DFT results

We ran DFT (PBEsol) on monoclinic Li2 Nb1 O6 Ta1 in C2, No. 5 and found that its calculated band-gap energy is 3.74 eV.
When monoclinic Ge1 Pd2 Si1 in P2_1/m, No. 11 (+3% shear strain between [001] and [100]) is calculated with DFT (PBE), the calculated band-gap energy is 0.00 eV.
When monoclinic Ge6 Si5 Sn1 in Pm, No. 6 (+0.8% uniaxial strain along [100]) is calculated with GFN1-xTB (tight binding), the calculated band-gap energy is 0.26 eV.
We ran hybrid DFT (HSE06) on monoclinic sodium hydroxide and found that its calculated band-gap energy is 4.85 eV.
When SnGeSe2 in Pmn21 (+3.6% biaxial strain in the (010) plane, other dimensions held) is calculated with HSE06@PBE, the calculated band-gap energy is 1.32 eV.
When monoclinic Mg1 O3 Zn2 in Cm, No. 8 (on the lattice of CdZn2O3) is calculated with vdW-DF-C09, the calculated band-gap energy is 1.30 eV. Experimentally, Mg1 O3 Zn2 (alloy, P63mc) has a band gap of 3.99 eV (film, optical transmission).
We ran DFT-LDA on orthorhombic Br3 Cl3 Cs2 Pb2 in Pmmm, No. 47 (+2.4% uniaxial strain along [010]) and found that its calculated band-gap energy is 1.39 eV. Measurements on unstrained CsPbBr1.5Cl1.5 (alloy, Pnma) find a band gap of 2.72 eV.
When YSc3In3N7 in I4mm is calculated with DFT (PBEsol), the calculated band-gap energy is 0.17 eV.
When orthorhombic Mo1 Si8 Ti3 in C222, No. 21 (+0.5% biaxial strain in the (001) plane) is calculated with DFT (PBE), the calculated band-gap energy is 0.00 eV.
We ran AM05 on K2TaCl6 in Fm-3m (+3% uniaxial strain along [110]) and found that its calculated band-gap energy is 0.00 eV.
We ran DFT (PBEsol) on tetragonal As2 Co1 Mn1 Sr1 in I-4m2, No. 119 (+0.8% biaxial strain in the (001) plane) and found that its calculated band-gap energy is 0.00 eV.
We ran PBE0@PBE on monoclinic Mg4 S3 Te1 in Pm, No. 6 (+2.25% uniaxial strain along [010]) and found that its calculated band-gap energy is 3.75 eV.
When Ge3C2S2 in P3 (+3% biaxial strain in the (0001) plane) is calculated with DFT (r2SCAN) (remark: doubtful: the gap is so narrow that the bands may be crossed or inverted), the calculated band-gap energy is 0.02 eV.
We ran optB86b-vdW on trigonal Ge1 Sn1 Te4 in P-3m1, No. 164 and found that its calculated band-gap energy is 0.00 eV.
We ran AM05 on tetragonal Ba1 Ca1 O6 Ti2 in P4/mmm, No. 123 and found that its calculated band-gap energy is 1.78 eV.
We ran DFT (PBE) on monoclinic Ni1 O2 Zn1 in Cm, No. 8 and found that its calculated band-gap energy is 0.00 eV.
We ran DFT (PBE) on a nanosheet of Mo3 S4 Se2 and found that its calculated band-gap energy is 1.59 eV.
We ran PBE+D3 on monoclinic Al3 Ga2 In1 N6 in Cm, No. 8 (-2.4% biaxial strain in the (010) plane) and found that its calculated band-gap energy is 2.35 eV.
We ran r2SCAN+D3(BJ)-ATM on rhombohedral C7 Ta5 W2 in R-3m, No. 166 (at 10 GPa) and found that its calculated band-gap energy is 0.00 eV.
We ran DFT-LDA on SiO2 in P6222 and found that its calculated band-gap energy is 5.50 eV. Experimentally, SiO2 (P3221) has an optical gap of 8.5 eV (the onset of absorption, not the exciton's peak, at 80 K, by optical absorption, on a single crystal).
We ran GW (G₀W₀@PBE) on tetragonal Mg2 N2 Sr1 in P4mm, No. 99 (-1.5% uniaxial strain along [100], other dimensions held) and found that its calculated band-gap energy is 1.96 eV.
When HfZr2SiO8 in C2/m (-3% uniaxial strain along [100], other dimensions held) is calculated with HSE06@PBE, the calculated band-gap energy is 4.51 eV.
When hexagonal La2 N2 S2 Sn1 in P-6m2, No. 187 (at 1 GPa) is calculated with DFT (PBEsol), the calculated band-gap energy is 0.00 eV.
We ran HSE06@PBE on orthorhombic Ba3 P4 in Fdd2, No. 43 (on the lattice of Sr3P4) and found that its calculated band-gap energy is 0.61 eV.